First-principles data

[hybrid DFT (HSE06)] InNbPt2 intermetallic (P4/mmm, tetragonal) (remark: doubtful: it includes the strain energy of another functional's geometry): E_f = -0.64 eV per atom
[rev-vdW-DF2] Bi4O3Te3 (R3m): cell volume per atom = 24.3 Å³ per atom
[DFT (PBEsol)] hafnium nickel germanide (HfNi6Ge6) (P6/mmm, hexagonal): elastic modulus C33 = 383.6 GPa, elastic modulus C44 = 65.42 GPa, Poisson's ratio (Voigt–Reuss–Hill average) = 0.316, polycrystalline longitudinal elastic wave velocity v_l = 5.321 km s⁻¹, polycrystalline transverse sound velocity = 2.759 km s⁻¹, θ_D from elastic constants = 390.4 K
[WC] ordered Hf0.25Zr0.25Ti0.5O2 (P-42m, tetragonal): E_f = -3.21 eV per atom
[r2SCAN+D3(BJ)] C18H12N2S2 (P-1), at 4 GPa: mean nearest-neighbor separation = 1.179 angstrom
[hybrid DFT (HSE06)] BaCaHgAs2 (Cmc21): calculated E_gap = 0.81 eV
[vdW-DF] LiAgSO4 (I-4, tetragonal): wavenumber of the lowest-lying optical phonon at the Brillouin zone centre (negative if imaginary) = 78.37 cm⁻¹
[DFT (PBEsol)] NbIrGa5 (P4/mmm): cell volume per atom = 16.2 Å³ per atom
[hybrid DFT (HSE06)] ordered Sc0.2Al0.8N (Immm, orthorhombic), (001) biaxial strain, ε = -3.6%: calculated E_gap = 2.62 eV [experiment: Sc0.2Al0.8N (alloy, P63mc): band gap = 5.0 eV (film, absorption edge from spectroscopic ellipsometry)]
[PBEsol+SOC] manganese aluminum germanide (MnAl2Ge) (Cmcm, orthorhombic), AFM, alternating (001) planes: calculated E_gap = 0.00 eV
[MACE-MPA-0 (machine-learned potential)] magnesium aluminum lead oxide (MgAl2PbO6) (R3, rhombohedral), at the lattice parameters of MgAl2GeO6: B_0 = 264 GPa
[PET-OMAD-S (machine-learned potential)] TiCuPd intermetallic (P6/mmm, hexagonal): E_f = -0.26 eV per atom
[r2SCAN+D4+SOC] C18H12N4 (P-1, triclinic): electron effective mass = 1.36 mₑ
[DFT (PBEsol)] Ti2Nb2CN (P3m1, trigonal): E_f = -0.92 eV per atom
[DD-r2SCANH] Rb2MoOCl5 (I4mm), +2% biaxial strain in the (110) plane, other dimensions held: calculated E_gap = 4.79 eV
[MS-B86bl] ordered Ta2.75Nb0.25Cr (Pm-3m, cubic), ε_[111] = +2%, uniaxial: calculated E_gap = 0.00 eV
[DFT (PBEsol)] vanadium cobalt germanide (VCoGe) (F-43m, cubic): arithmetic mean of the Voigt and Reuss shear moduli = 95.56 GPa, polycrystalline Young's modulus (Hill) = 246.6 GPa, E − E(P4/nmm) = -352.4 meV per atom, Poisson's ratio (Voigt–Reuss–Hill average) = 0.290, polycrystalline longitudinal elastic wave velocity v_l = 6.565 km s⁻¹
[DFT (PBEsol)] Au7In2Ga2 intermetallic (C2/m, monoclinic), external pressure of 5 GPa: largest Au–ligand distance in the first coordination shell = 2.891 angstrom, dilatation ΔV/V = -4.360 %
[r2SCAN+rVV10] potassium copper manganese chloride (KCuMnCl6) (P312, trigonal): maximum atom-resolved spin moment = 3.885 Bohr magnetons
[hybrid DFT (HSE06)] strontium ruthenium iron selenide (Sr3RuFe2Se9) (P-3m1, trigonal) (remark: doubtful): calculated E_gap = 0.00 eV
[PBEsol+DMFT] zirconium palladium silicide (Zr3PdSi3) (C2/m, monoclinic): calculated E_gap = 0.00 eV
[MACE-MPA-0 (machine-learned potential)] Mg4La2NdCu4 intermetallic (Immm, orthorhombic) (remark: doubtful: it relaxed to a cell whose proportions differ from the given one's by over 8%): B_0 = 46 GPa
[DFT (r2SCAN)] L12-ordered Au3Cu, ε_biax = +2% in the (110) plane, all other strains zero: mean nearest-neighbor separation = 2.838 angstrom, shortest Cu–neighbor distance in the first coordination shell = 2.838 angstrom, largest Cu–ligand distance in the first coordination shell = 2.895 angstrom
[vdW-DF-C09] Pd2CuAuZn intermetallic (Cmcm, orthorhombic): DOS within ~0.2 eV of E_F = 0.290 states/eV per atom